[PBEsol] tetragonal Fe₅Pt₃Ni₂ in P4/mmm, -4.5% biaxial strain in (100), no Poisson relaxation: net magnetic moment μ = 1.5 μB/atom
[PBEsol] TaBi2SbO10 in P4mm: volume = 21 Å³/atom
[LDA] GaAlSb2 in P3m1 (remark: without LO-TO splitting): maximum zone-center phonon frequency (no LO-TO splitting) = 324 cm-1
[vdW-DF] Co2Al in P-3m1: net magnetic moment μ = 0.7 μB/atom
[PBEsol] orthorhombic GeSi₅ in Imm2, +3% uniaxial deformation along [001], cell otherwise fixed: lowest zone-center optical phonon frequency (negative if imaginary) = 115.4 cm-1
[MACE-MPA-0 (machine-learned potential)] CdGeCl6, sheet, on the lattice of CdSiCl6 (remark: without LO-TO splitting): maximum zone-center phonon frequency (no LO-TO splitting) = 304 cm-1
[PBE] tetragonal SrAl₂HfO₆ in P4/mmm, lattice fixed to that of BaAl₂HfO₆: calculated energy gap = 2.1 eV
[HSE06] hexagonal TiSiC₂ in P6₃mc, (0001) biaxial strain, ε = +1.5%: calculated direct gap E_g,dir = 1.892 eV
[PBE] cubic InPb₃ in Fm-3m: density of electronic states g(E) within roughly 0.2 eV on either side of the Fermi level = 0.629 states/eV per atom
[PBE] hexagonal Mg2Ni in P6222, at 10 GPa: density of electronic states g(E) within roughly 0.4 eV on either side of the Fermi level = 0.457 states/eV per atom
[PBE] cubic LiCrRu₂ in Fm-3m, (001) biaxial strain, ε = -1%: density of electronic states g(E) within roughly 0.2 eV on either side of the Fermi level = 0.810 states/eV per atom, average Fermi velocity = 3.477 10⁵ m/s, strain-induced change in total energy = 2.233 meV per atom, average in-plane stress (tensile positive) = -2.905 GPa
[LDA] pre-perovskite PbTiO3 in I4/m: calculated energy gap = 2.3 eV
[PBEsol] W in Im-3m: volume = 16 Å³/atom [measured: volume 15.85 Å³/atom (diffraction)]
[PET-OMat-S (machine-learned potential)] MoS2, sheet (remark: without LO-TO splitting): maximum zone-center phonon frequency (no LO-TO splitting) = 460 cm-1
[HSE06@PBE] alpha-Li₃N, uniaxially strained by +0.5% along [0001]: calculated direct gap E_g,dir = 2.268 eV
[PBE] rhombohedral TiSi in R-3m: mass per unit volume = 4.171 g/cc, mean distance to the closest neighbouring atom = 2.704 Å, unit cell dimension a = 2.854 Å, unit-cell parameter c = 12.86 Å, mean bond length between the Si site and its 12 nearest neighbours = 2.779 Å [measured: TiSi (orthorhombic, Pnma): density 4.32 g/cm³ (theoretical density)]
[r2SCAN] ZnBi₂S₄, two-dimensional (2D) nanosheet: conduction band minimum below the vacuum level = 4.6 eV
[LDA] cubic Pt₃Au in Pm-3m (remark: without LO-TO splitting): maximum zone-center phonon frequency (no LO-TO splitting) = 193 cm-1
[HSE06] InScZnO4 in R3m, +3% uniaxial strain along [1-100]: calculated direct gap E_g,dir = 3.407 eV
[PW91] cubic RbW₂O₆ in Fd-3m: calculated energy gap = 0.0 eV
[EAM (force field)] monoclinic Ta₄Co₇Cu in C2/m, (100) biaxial strain, ε = +1%: strain-induced change in total energy = 2.446 meV per atom, average in-plane stress (tensile positive) = 2.938 GPa
[PBE] rhombohedral Fe₂S₃ in R-3c, +3% uniaxial deformation along [0001], cell otherwise fixed: strain-induced change in total energy = 7.994 meV per atom, stress along the uniaxial loading direction (positive for tension) = 5.584 GPa
[PBEsol] BiSBr, two-dimensional (2D) nanosheet, -1.5% equibiaxial in-plane strain (remark: doubtful): hole effective mass (harmonic mean over directions) = 0.746 m₀
[r2SCAN] orthorhombic Ba₂ZrRuO₆ in Cmmm, lattice fixed to that of Ba₂TiRuO₆ (remark: doubtful): net magnetic moment μ = 0.2 μB/atom
[PBE] cubic YFeNi₄O₈ in F-43m: unit cell dimension a = 8.481 Å, mass per unit volume = 5.526 g/cc, mean distance to the closest neighbouring atom = 1.981 Å
[PBE] tetragonal Na₅ClBr₄ in I4/mmm: m_e* = 0.34 m₀
[GFN1-xTB (tight binding)] GaAl7As8 in C2/m, -2.25% uniaxial strain along [100], other dimensions held (remark: doubtful: it relaxed to a cell whose proportions differ from the given one's by over 8%): strain-induced change in total energy = 3.860 meV per atom, stress along the uniaxial loading direction (positive for tension) = -3.985 GPa
[PBE] Mn in Im-3m: volume = 11 Å³/atom [measured: Mn (I-43m): volume 12.20 Å³/atom (diffraction)]
[PBEsol] trigonal BeZn₃S₄ in P3m1: θ_D from elastic constants = 397.2 K
[PBE] trigonal Al₃NPAs in P3m1, (0001) biaxial strain, ε = -1.6%: strain-induced change in total energy = 5.137 meV per atom, average in-plane stress (tensile positive) = -2.753 GPa
[PBE+D3(BJ)] trigonal YAlB₂N₄ in P3m1: mass per unit volume = 4.223 g/cc, mean distance to the closest neighbouring atom = 1.790 Å, unit cell dimension a = 2.712 Å, unit-cell parameter c = 11.95 Å, mean bond length between the Y site and its 3 nearest neighbours = 2.204 Å
[PET-MAD-S 1.6 (machine-learned potential)] α-MgH2 in P42/mnm: volume = 10 Å³/atom [measured: volume 10.27 Å³/atom (diffraction)]